{"compound": "triclinic GdCuW₂O₈", "space_group": "P1̄, No. 2", "method": "r2SCAN+U", "volume [A^3/atom]": 12.6, "experiment": "volume 12.63 Å³/atom (diffraction)"}
{"compound": "Y2NiGaGe5", "space_group": "Amm2", "method": "phonons alone in r2SCAN, at 300 K", "electron λ_mfp (300 K, r2SCAN) [nm]": 4.6}
{"compound": "MgZnS2", "space_group": "Pna21", "system": "(120) surface", "method": "r2SCAN meta-GGA", "specific surface energy [J/m^2]": 0.56}
{"compound": "monoclinic NiCr₂S₄", "space_group": "C2/m, No. 12", "method": "r2SCAN meta-GGA", "G [GPa]": 55, "Young's modulus of elasticity [GPa]": 134}
{"compound": "thortveitite-type cadmium diarsenate", "space_group": "C2/m, No. 12", "method": "r2SCAN meta-GGA", "enthalpy of formation [eV/atom]": -1.42}
{"compound": "double perovskite strontium magnesium tungstate", "space_group": "I4/m, No. 87", "system": "gap: HSE06, wavelength: 589, thickness: 500", "method": "an independent-particle absorption spectrum (r2SCAN, shifted to HSE06's gap)", "calculated energy of the absorption threshold above the fundamental gap [eV]": 0.23, "real part of the complex refractive index at 589 nm": 2.10, "Δn at 589 nm": 0.007}
{"compound": "orthorhombic BiZr₄Te₃", "space_group": "Pmmn, No. 59", "method": "r2SCAN meta-GGA", "ħω_p (r²SCAN) [eV]": 2.35, "electrical resistivity of a square nanowire 8 nm wide at 300 K (r2SCAN) [uOhm cm]": 72.2, "r2SCAN electron-phonon resistivity at 77 K in the Ziman approximation [uOhm cm]": 10.62, "Drude relaxation time at 300 K (r2SCAN) [fs]": 14.5, "phonon-limited temperature coefficient of resistivity α (r2SCAN, 300 K) [% per K]": 0.356, "resistivity anisotropy ρ_max/ρ_min (r2SCAN)": 3.26}
{"compound": "cubic BiPdS", "space_group": "P2₁3, No. 198", "method": "r2SCAN meta-GGA", "net magnetization [μ_B/atom]": 0.00}